crystal	symmetry	system	functional	result	expt.
ZnInAsSe	R3m, #160	-	r2SCAN meta-GGA	length of lattice vector a 4.192 angstrom; c-axis lattice parameter 20.37 angstrom; mass per unit volume 5.369 g/cm³; mean nearest-neighbour distance 2.497 angstrom	-
HfSSe	P3m1	+1% biaxial strain in the (0001) plane	r²SCAN+D3(BJ)	length of lattice vector a 3.727 angstrom; c-axis lattice parameter 24.07 angstrom; mass per unit volume 6.639 g/cm³; mean nearest-neighbour distance 2.602 angstrom; minimum first-shell coordination distance d_min of S 2.549 angstrom; maximum first-shell bond length around sulfur 2.563 angstrom	-
VNiGa2	P4/mmm	-	r2SCAN meta-GGA	length of lattice vector a 2.719 angstrom; c-axis lattice parameter 6.939 angstrom; mass per unit volume 8.064 g/cm³; mean nearest-neighbour distance 2.540 angstrom	-
InSb2Te	P-1, #2	-	DFT (PBEsol)	length of lattice vector a 4.288 angstrom; b lattice parameter 6.924 angstrom; c-axis lattice parameter 9.004 angstrom; mass per unit volume 6.858 g/cm³; mean nearest-neighbour distance 2.930 angstrom; average distance from Sb to its 6 nearest neighbors 3.097 angstrom	-
Ta2TiSi3C6	P3m1	-	r2SCAN meta-GGA	length of lattice vector a 3.209 angstrom; c-axis lattice parameter 16.23 angstrom; mass per unit volume 6.494 g/cm³; mean nearest-neighbour distance 1.956 angstrom	-
Ag2SnPbBr6	Cm, #8	biaxial ε∥ = -1%, (001) plane	r2SCAN meta-GGA	length of lattice vector a 11.92 angstrom; b lattice parameter 8.808 angstrom; c-axis lattice parameter 7.929 angstrom; mass per unit volume 4.646 g/cm³; mean nearest-neighbour distance 2.750 angstrom; minimum first-shell coordination distance d_min of Br 2.635 angstrom	-
CsIrTe2	R-3m	+0.75% uniaxial strain along [0001]	r2SCAN meta-GGA	length of lattice vector a 4.154 angstrom; c-axis lattice parameter 25.01 angstrom; mass per unit volume 7.734 g/cm³; mean nearest-neighbour distance 2.975 angstrom; minimum first-shell coordination distance d_min of Ir 2.712 angstrom; maximum first-shell bond length around iridium 2.712 angstrom	-
Hf2ZrIr6Pt3	C2/m, #12	biaxial ε∥ = +0.75%, (001) plane	r2SCAN meta-GGA	length of lattice vector a 9.718 angstrom; b lattice parameter 5.681 angstrom; c-axis lattice parameter 6.837 angstrom; mass per unit volume 19.24 g/cm³; mean nearest-neighbour distance 2.789 angstrom; minimum first-shell coordination distance d_min of Zr 2.799 angstrom	-
AgAl7	P4/mmm	-	r2SCAN meta-GGA	length of lattice vector a 4.010 angstrom; c-axis lattice parameter 8.041 angstrom; mass per unit volume 3.810 g/cm³; mean nearest-neighbour distance 2.835 angstrom	-
CdBe4S2Se3	Imm2, #44	-1.5% [010] uniaxial strain	r2SCAN meta-GGA	length of lattice vector a 3.658 angstrom; b lattice parameter 3.602 angstrom; c-axis lattice parameter 27.04 angstrom; mass per unit volume 4.191 g/cm³; mean nearest-neighbour distance 2.223 angstrom; minimum first-shell coordination distance d_min of Cd 2.599 angstrom	-
Cu2CdSnSSe3	Cm	-	r2SCAN meta-GGA	length of lattice vector a 8.174 angstrom; b lattice parameter 8.183 angstrom; c-axis lattice parameter 6.964 angstrom; mass per unit volume 5.501 g/cm³; mean nearest-neighbour distance 2.396 angstrom; cell angle beta (conventional cell) 125.6 degrees	-
Pd4Ni	I4/mmm, #139	-1% [110] uniaxial strain	DFT (PBEsol)	length of lattice vector a 2.708 angstrom; c-axis lattice parameter 18.79 angstrom; mass per unit volume 11.68 g/cm³; mean nearest-neighbour distance 2.617 angstrom; minimum first-shell coordination distance d_min of Ni 2.556 angstrom; maximum first-shell bond length around nickel 2.708 angstrom	-
ScNi6P4	P-6m2, #187	-	r2SCAN meta-GGA	length of lattice vector a 6.551 angstrom; c-axis lattice parameter 3.494 angstrom; mass per unit volume 6.663 g/cm³; mean nearest-neighbour distance 2.281 angstrom	-
GaB2N2P	I-4m2, #119	external pressure of 9 GPa	r2SCAN meta-GGA	length of lattice vector a 2.949 angstrom; c-axis lattice parameter 12.80 angstrom; mass per unit volume 4.485 g/cm³; mean nearest-neighbour distance 1.757 angstrom; minimum first-shell coordination distance d_min of N 1.689 angstrom; maximum first-shell bond length around nitrogen 1.902 angstrom	-
hexagonal CdTe	-	biaxial ε∥ = -0.75%, (11-20) plane	r2SCAN meta-GGA	length of lattice vector a 4.615 angstrom; c-axis lattice parameter 7.540 angstrom; mass per unit volume 5.688 g/cm³; mean nearest-neighbour distance 2.830 angstrom; minimum first-shell coordination distance d_min of Cd 2.830 angstrom; maximum first-shell bond length around cadmium 2.836 angstrom	unstrained CdTe (hexagonal, P63mc): a = 4.57, c = 7.47 Å; unstrained CdTe (wurtzite, P63mc): density = 5.9 g/cm³ (300 K)
ScAg3As2O8	C2/m, #12	external pressure of 2 GPa	HSE06 hybrid DFT	length of lattice vector a 9.045 angstrom; b lattice parameter 5.726 angstrom; c-axis lattice parameter 7.194 angstrom; mass per unit volume 5.776 g/cm³; mean nearest-neighbour distance 1.830 angstrom; minimum first-shell coordination distance d_min of Sc 2.091 angstrom	-
AuAg3	I4/mmm, #139	biaxial ε∥ = -2%, (001) plane	r2SCAN meta-GGA	length of lattice vector a 4.027 angstrom; c-axis lattice parameter 8.456 angstrom; mass per unit volume 12.61 g/cm³; mean nearest-neighbour distance 2.847 angstrom; minimum first-shell coordination distance d_min of Ag 2.847 angstrom; maximum first-shell bond length around silver 2.919 angstrom	-
In3Al2N3As2	R3m, #160	external pressure of 1.5 GPa	r2SCAN meta-GGA	length of lattice vector a 3.641 angstrom; c-axis lattice parameter 46.30 angstrom; mass per unit volume 5.532 g/cm³; mean nearest-neighbour distance 2.156 angstrom; avg. NN distance at the N site (4 neighbors) 2.157 angstrom	-
rutile-type RuO2	-	-	r2SCAN meta-GGA	length of lattice vector a 4.480 angstrom; c-axis lattice parameter 3.106 angstrom; mass per unit volume 7.087 g/cm³; mean nearest-neighbour distance 1.935 angstrom; minimum first-shell coordination distance d_min of Ru 1.935 angstrom; maximum first-shell bond length around ruthenium 1.983 angstrom	a = 4.51, c = 3.11 Å (tetragonal), density = 6.97 g/cm³ (tetragonal, relative density)
Hg4Zn3Se2Te5	R3m, #160	-	r2SCAN meta-GGA	length of lattice vector a 4.421 angstrom; c-axis lattice parameter 76.27 angstrom; mass per unit volume 6.924 g/cm³; mean nearest-neighbour distance 2.657 angstrom; minimum first-shell coordination distance d_min of Te 2.637 angstrom; maximum first-shell bond length around tellurium 2.831 angstrom	-
Co2Ge	Fm-3m, #225	-	DFT (PBEsol)	length of lattice vector a 5.349 angstrom; mass per unit volume 8.268 g/cm³; mean nearest-neighbour distance 2.316 angstrom; average distance from Ge to its 8 nearest neighbors 2.316 angstrom	Co2Ge (hexagonal, P63/mmc): density = 8.91 g/cm³ (theoretical)
AlGa2NAs2	Imm2, #44	+2.25% [100] uniaxial strain	r2SCAN meta-GGA	length of lattice vector a 3.789 angstrom; b lattice parameter 3.774 angstrom; c-axis lattice parameter 15.29 angstrom; mass per unit volume 5.016 g/cm³; mean nearest-neighbour distance 2.231 angstrom; minimum first-shell coordination distance d_min of Al 2.046 angstrom	-
NbAs2	C2/m	-1.5% biaxial strain in the (100) plane	r2SCAN meta-GGA	length of lattice vector a 9.387 angstrom; b lattice parameter 3.367 angstrom; c-axis lattice parameter 7.721 angstrom; mass per unit volume 7.538 g/cm³; mean nearest-neighbour distance 2.601 angstrom; minimum first-shell coordination distance d_min of As 2.444 angstrom	NbAs2 (C2/m): a = 9.356, b = 3.383, c = 7.797 Å (powder X-ray diffraction, on the paper's own axes); unstrained NbAs2 (monoclinic, C2/m): density = 7.41 g/cm³
SrTiSi2O7	Cmcm, #63	+1.5% [001] uniaxial strain	r2SCAN meta-GGA	length of lattice vector a 5.331 angstrom; b lattice parameter 14.42 angstrom; c-axis lattice parameter 7.189 angstrom; mass per unit volume 3.651 g/cm³; mean nearest-neighbour distance 1.717 angstrom; minimum first-shell coordination distance d_min of O 1.589 angstrom	-